Task: estimate the r2SCAN+rVV10 with HSE06 band edges result for a bilayer with CdCl₂ on top of BiOBr.
Answer: electron barrier from the lower sheet into the upper 1.27 eV

Q: What does r2SCAN+rVV10 with HSE06 band edges give for a GaP(110)/CaMoO₄(001) stack, coincidence cell 2?
A: The valence offset (film less substrate) is 3.39 eV and the conduction offset (film less substrate) is 0.785 eV.

Q: What does r2SCAN+rVV10 give for LiPd(10-11) deposited on Cu(111), coincidence cell 2?
A: The work of separation is 2.54 J/m², the shortest distance across is 2.31 Å and the contact potential is -1.24 eV.

Task: estimate the r2SCAN+rVV10 result for Nb₂Se(001) deposited on ferroelectric orthorhombic HfO₂(110).
Answer: shortest distance across 2.09 Å and interface dipole 0.502 eV

Q: What does r2SCAN+rVV10 with HSE06 band edges give for a TaON(100)/monoclinic HfZrO₄(001) [ferroelectric hafnia (100)] stack?
A: The valence offset (film less substrate) is 1.54 eV and the conduction offset (film less substrate) is -1.10 eV.

Q: What does r²SCAN give for HfNbAg (space group P4/nmm, #129)?
A: The formation energy is -0.1 eV/atom.

Task: estimate the r2SCAN+rVV10 result for Fm-3m SrO(100) on Pnma CsPbBr3(010).
Answer: work of separation 0.579 J/m², shortest distance across 2.24 Å and interface dipole -1.69 eV

Task: estimate the r2SCAN+rVV10 result for the Au(111)/Ta₂C(01−12) interface.
Answer: work of separation 3.46 J/m², work of adhesion (at most twice the metal's surface energy) 2.45 J/m², contact angle 0 degrees and spacing 1.84 Å

Task: estimate the r2SCAN+rVV10 with HSE06 band edges result for a Ta(110) contact to ZnSiN₂(010), coincidence cell 2 (remark: this method failed a lab check: a barrier's change between two metals on one substrate).
Answer: electron barrier 1.85 eV and hole barrier 3.03 eV

Q: What does r2SCAN+rVV10 with HSE06 band edges give for a bilayer with HfS₂ on top of MoₓW₁₋ₓS₂ (x = 0.75)?
A: The electron barrier from the lower sheet into the upper is -0.760 eV.

Q: What does r2SCAN+rVV10 give for TiRu(100) deposited on CoPt(001), coincidence cell 2?
A: The work of separation is 5.28 J/m², the shortest distance across is 2.53 Å and the contact potential is -0.994 eV.

Q: What does r2SCAN+rVV10 with HSE06 band edges give for PtSSe on MoSeS (remark: this method failed a lab check: barrier for holes)?
A: The hole barrier from the lower sheet into the upper is -0.252 eV.

Q: What does r2SCAN+rVV10 with HSE06 band edges give for a Tc(0001) contact to Nb₂O₅(100) (remark: this method failed a lab check: a barrier's change between two metals on one substrate)?
A: The electron barrier is 0.263 eV and the hole barrier is 3.84 eV.

Task: estimate the r²SCAN result for ZrN on ZnTe(110).
Answer: interface energy 1.26 J/m²

Task: estimate the r2SCAN+rVV10 with HSE06 band edges result for R-3c TeO3(01-12) on C2/c BiVO4(010).
Answer: valence offset (film less substrate) -1.15 eV and conduction offset (film less substrate) -1.14 eV

Q: What does r2SCAN+rVV10 give for I-42d CuGaS2(110) on Fm-3m BaS(100)?
A: The work of separation is 0.556 J/m², the shortest distance across is 2.29 Å and the interface dipole is 1.98 eV.

Task: estimate the r2SCAN with HSE06 band edges result for a film of Ga₃Pt on amorphous Al₂O₃ (remark: a learned potential made the glass; doubtful).
Answer: hole barrier 4.47 eV

Task: estimate the r²SCAN result for the (001) LaYN₂ surface (space group P4/mmm, #123).
Answer: surface energy 0.8 J/m2

Q: What does r²SCAN give for BaTe₂O₆ (space group Cmcm, #63)?
A: The bulk modulus is 87 GPa.
In the lab, BaTe2O6 (Cmcm) shows a bulk modulus of 88 GPa (synchrotron X-ray diffraction in a diamond-anvil cell).

Q: What does r2SCAN+rVV10 give for KrF₂(101) deposited on hexagonal MoTe₂(0001)?
A: The work of separation is 0.530 J/m², the shortest distance across is 1.93 Å and the interface dipole is 3.23 eV.

Q: What does r2SCAN+rVV10 with HSE06 band edges give for Fm-3m SnF3(110) on F-43m NdPdBi(110) (remark: 4f levels left out)?
A: The valence offset (film less substrate) is -3.05 eV and the conduction offset (film less substrate) is 0.707 eV.

Q: What does r2SCAN+rVV10 give for Ag₂O(110) deposited on trigonal SiO₂(01-11)?
A: The work of separation is 1.60 J/m², the shortest distance across is 1.61 Å and the interface dipole is -1.34 eV.

Task: estimate the r²SCAN result for GdVO₄ (space group I4₁/amd, #141).
Answer: bulk modulus 134 GPa
Measurements on GdVO4 (I41/amd) find a bulk modulus of 114.6 GPa (powder, ultrasonic measurements).

Q: What does r2SCAN+rVV10 with HSE06 band edges give for a Co₂MnAl(100) contact to Ca₂PI(10-14) (remark: this method failed a lab check: a barrier's change between two metals on one substrate)?
A: The electron barrier is 0.435 eV and the hole barrier is 1.89 eV.